Calculated properties

Q: What does HSE06 give for Cd2HgMgTe4 [Pmm2]?
A: The formation enthalpy is -0.63 eV/atom.

Q: What does PBEsol give for Hf5Zn [P-62m] (remark: without LO-TO splitting)?
A: The maximum zone-center phonon frequency (no LO-TO splitting) is 151 cm-1.

Task: estimate the RS-DDH result for C3ClN [P21/m].
Answer: calculated energy band gap 6.68 eV

Q: What does PBEsol+U give for Ba2NiPdO6 [P3m1]?
A: The effective mass of electrons is 3.05 m_e.

Q: What does AM05 give for Cu3AuSn2 [P-3m1]?
A: The volume is 16.1 Å³/atom.

Q: What does HSE06 give for NbAu3 [P63/mmc]?
A: The calculated energy band gap is 0.00 eV.

Task: estimate the PBEsol+D3(BJ) result for AgAuZnCl4 [I-4] (remark: doubtful: it includes the strain energy of another functional's geometry).
Answer: enthalpy of mixing ΔH_mix from the I-4 end members Ag2ZnCl4 and Au2ZnCl4 -0.825 meV/atom

Q: What does r2SCAN give for brownmillerite-type Sr2In2O5 (uniaxial strain ε = +2% along [001])?
A: The lowest zone-centre optic mode frequency (negative when imaginary) is 73.64 cm-1, the mean high-frequency relative permittivity is 3.869 and the polarization-averaged long-wavelength refractive index is 1.967.

Task: estimate the HSE06 result for CsCuTe [P21/m].
Answer: lattice parameter along the a axis 5.830 Å, unit cell dimension b 16.64 Å, c-axis lattice parameter 5.427 Å, calculated density 4.089 g/cc, avg. NN distance r_NN 2.945 Å and mean Te–neighbor distance (2 nearest neighbors) 2.459 Å

Q: What does sX-LDA give for rock-salt NbC?
A: The volume is 10.9 Å³/atom.
Experimentally, it has a volume of 11.16 Å³/atom (diffraction).

Task: estimate the PET-OMAD-S (machine-learned potential) result for TiTa2Nb3 [P4/mmm] (on the lattice of TiTa2Mo3).
Answer: lowest zone-centre optic mode frequency (negative when imaginary) 58.48 cm-1

Task: estimate the PBEsol result for AuCu5Sn2 [Amm2] (remark: doubtful).
Answer: DOS within ~0.2 eV of E_F 0.275 states/eV per atom